Simulation summary

Calculations on Al₂N₅Sc₂Y (C2/m, No. 12) ((001) in-plane biaxial strain of -0.5%) with DFT (PBEsol) yield a theoretical bandgap of 0.6 eV.

Calculations on Hf₄Ru₃Zn (P4/mmm, No. 123) with AM05 yield a theoretical bandgap of 0.0 eV.

With HSE06 hybrid DFT, we obtain for As₂BaHfO₈ (P-3m1, No. 164) (constrained to the BaHfP₂O₈ lattice) a theoretical bandgap of 6.4 eV.

Calculations on AsIn₃Te₄Zn (P1, No. 1) (P1 ordering, 39% unlike pairs) with DFT (PBEsol) yield a theoretical bandgap of 0.5 eV.

Calculations on Ag2SiS3 (P21/c) (+3% uniaxial strain along [010], other dimensions held) with ωB97X yield a theoretical bandgap of 7.3 eV.

Calculations on C18H16Cl2N4Pd (P-1) (at 1.5 GPa) with HSE06+D3 yield a theoretical bandgap of 4.2 eV.

Calculations on BaSrY2O5 (P-1) (-0.75% biaxial strain in the (001) plane) with HSE06 hybrid DFT yield a theoretical bandgap of 4.6 eV.

Calculations on BaSr2O3 (C2/m) with HSE06 hybrid DFT yield a theoretical bandgap of 4.2 eV.

Calculations on Ga4AlAs5 (I-4) (+1.5% biaxial strain in the (001) plane) with HSE06@PBE yield a theoretical bandgap of 1.3 eV. When Al0.2Ga0.8As (alloy, F-43m) is measured, the band gap is 1.76 eV (film, low temperature, -400 mV bias, photocurrent onset).

With r2SCAN0, we obtain for C₂P₂Te₃ (Pnma, No. 62) a theoretical bandgap of 1.1 eV.

Calculations on SeSnTeZn (Amm2, No. 38) with DFT-LDA yield a theoretical bandgap of 0.0 eV.

With GW (G₀W₀@r2SCAN), we obtain for MgPbZn4Te6 (P3m1) (on the lattice of MgHgZn4Te6) a theoretical bandgap of 1.5 eV.

Calculations on vacancy-ordered double perovskite Rb2PtCl6 (Fm-3m) (+0.5% biaxial strain in the (001) plane) with HSE06 hybrid DFT yield a theoretical bandgap of 3.3 eV.

With HSE06 hybrid DFT, we obtain for AsFSr₂ (R-3m, No. 166) a theoretical bandgap of 1.7 eV.

Calculations on BiIrS (P2₁3, No. 198) (-3.6% [001] uniaxial strain) with TASK yield a theoretical bandgap of 1.1 eV.

With vdW-DF-cx, we obtain for Ta₃Ti₂W₃ (Immm, No. 71) (+0.8% [001] uniaxial strain) a theoretical bandgap of 0.0 eV.

With HSE06 hybrid DFT, we obtain for Pb₃SSn₃Te₅ (Cm, No. 8) a theoretical bandgap of 0.6 eV.

With PBEsol0, we obtain for Ag₃Bi₄La₃ (I-43d, No. 220) a theoretical bandgap of 1.4 eV.

Calculations on SrCuO2 (Cmcm) with r2SCAN meta-GGA yield a theoretical bandgap of 0.0 eV. As measured, it has an optical gap of 1.42 eV (roughly, for light polarised along the Cu–O chains, at 300 K, by optical absorption and photoreflectance, on a single crystal).

Calculations on TiTa3C2 (C2/m) with SCAN yield a theoretical bandgap of 0.0 eV.

With Hartree-Fock, we obtain for PPbRb (P6₃mc, No. 186) a theoretical bandgap of 5.3 eV.

With DFT-LDA, we obtain for carbon dioxide-III a theoretical bandgap of 6.5 eV.

Calculations on PdRh3Ni4As2P2 (Fmm2) with HSE12 yield a theoretical bandgap of 0.0 eV.

Calculations on Fe₂Nb₃W (P4/mmm, No. 123) (magnetic ordering: ferromagnetic) with HSE06 hybrid DFT yield a theoretical bandgap of 0.0 eV.